[PBEsol+D3(BJ)] SiI4 (space group I-42m): volume = 37 Å³ per atom [experiment: SiI4 (Pa-3): volume = 42.98 Å³/atom (diffraction)]
[DFT-PBEsol] FrHgCu₂S₂ (space group #12): formation energy = -0.4 eV per atom
[DFT-r2SCAN] BaCaCu₄O₆ (space group #11): density = 5.190 g/cm³, mean distance to the nearest neighbour = 1.929 Å, lattice constant a = 3.794 Å, lattice constant b = 9.798 Å, lattice constant c = 9.101 Å, β of the conventional cell = 93.76 °
[DFT-r2SCAN] NiAg₅ (space group #65): volume = 16 Å³ per atom
[WC] Ir₃CuN (space group #221): density of states within about 0.2 eV of the Fermi level = 0.684 states/eV per atom
[HSE03] Ti₂AlC MAX phase, under biaxial strain of +3% in the (101̄0) plane: calculated band gap = 0.0 eV [experiment: unstrained Ti2AlC (MAX phase, P63/mmc): band gap = 0 eV (a metal, no gap)]
[SevenNet-l3i5 (machine-learned potential)] FeCo₂Ni (space group #10): shear modulus (Hill average) = 68.02 GPa, Young's modulus (Hill average) = 178.3 GPa, Poisson's ratio (Hill average) = 0.311, longitudinal speed of sound in a polycrystal = 5.359 km/s, transverse speed of sound in a polycrystal = 2.807 km/s, elastic Debye temperature = 418.1 K
[DFT-r2SCAN] ScTi₅N₆ (space group #12), at 4 GPa: longest distance from N to its first shell of neighbours = 2.168 Å, change in volume = -1.389 %
[DFT-PBEsol] TaNb₉ (space group #123), under biaxial strain of +1% in the (001) plane: mean in-plane stress, positive in tension = 2.071 GPa
[MACE-MPA-0 (machine-learned potential)] RuCo₂Ni (space group #8), at 8 GPa: volume = 11 Å³ per atom
[PET-OMat-S (machine-learned potential)] B₅Al₂Sb₇ (space group #119): volume = 21 Å³ per atom
[r²SCAN+D3(BJ)] AlGa3Te3Se (space group Cm), -0.5% biaxial strain in the (001) plane: volume = 29 Å³ per atom
[DFT-r2SCAN] Ti2N2Se (space group P63/mmc): bulk modulus = 166 GPa
[TASK] KGeO₂H (space group #63): mean electron effective mass = 2.03 electron masses
[DFT (LDA)] NiAs-type ScTe, under biaxial strain of -1.5% in the (101̄0) plane (remark: doubtful): mean Fermi velocity = 3.097 10⁵ m/s
[DD-RSH-CAM] C5N4 (space group R3c): calculated smallest direct gap = 10.33 eV
[DFT-r2SCAN] CdZn₆Se₇ (space group #160), under biaxial strain of +0.75% in the (0001) plane: hole mass (harmonic mean over directions) = 0.437 m_e, energy relative to the unstrained cell = 0.999 meV/atom, mean in-plane stress, positive in tension = 0.898 GPa
[DFT-PBEsol] Sn3Ge7 (space group I-4m2): formation energy = 0.1 eV per atom
[OFR2] IrRuZnGa (space group #216), under biaxial strain of -1% in the (110) plane: calculated band gap = 0.0 eV
[DFT-PBEsol] ScPtCuAl (space group #216): bulk modulus = 146 GPa
[MACE-MPA-0 (machine-learned potential)] TaNbRu₂Cu₄ (space group #25): shear modulus (Hill average) = 56.39 GPa, Young's modulus (Hill average) = 154.0 GPa, Poisson's ratio (Hill average) = 0.365, longitudinal speed of sound in a polycrystal = 4.930 km/s, transverse speed of sound in a polycrystal = 2.273 km/s, elastic Debye temperature = 317.2 K
[revTPSS] bismuthinite (Bi2S3) (space group Pnma), -1% uniaxial strain along [001]: calculated smallest direct gap = 1.419 eV [experiment: Bi2S3 (Pnma): smallest direct gap = 1.7 eV (electrodeposited film)]
[rMS-RPBEl] Fe₆GaAl (space group #123): volume = 12 Å³ per atom
[r²SCAN+rVV10] Co₂Ag₂Cu₃ (space group #107): density of states within about 0.2 eV of the Fermi level = 0.503 states/eV per atom, spin polarisation near the Fermi level = -48.19 %, largest spin moment on one atom = 2.072 μB
[MACE-MPA-0 (machine-learned potential)] GaBSb₂ (space group #115): elastic constant C44 = 38.25 GPa, Poisson's ratio (Hill average) = 0.324, Vickers hardness (empirical estimate) = 3.835 GPa, longitudinal speed of sound in a polycrystal = 4.130 km/s, transverse speed of sound in a polycrystal = 2.109 km/s, elastic Debye temperature = 245.4 K
[DFT-HSE06] MnAu₆Ag₂ (space group #12) (remark: doubtful: it includes the strain energy of another functional's geometry): formation energy = -0.2 eV per atom
[DFT-r2SCAN] Fr2NiF6 (space group Fm-3m): calculated smallest direct gap = 2.413 eV
[r²SCAN+D3(BJ)] Sb₈SeS₅ (space group #12): formation energy = -0.2 eV per atom
[OFR2] Mn₅Au (space group #189) (remark: doubtful): formation energy = 0.3 eV per atom
[DD-RSH-CAM] Cs₂TeCl₄Br₂ (space group #139): calculated smallest direct gap = 4.577 eV
[DFT-PBEsol] L12 Pt₃Ag, +1% strain along [110], no Poisson relaxation (remark: doubtful): density of states within about 0.2 eV of the Fermi level = 0.929 states/eV per atom
[DFT (LDA)] MgNi₂Al (space group #123): formation energy = -0.4 eV per atom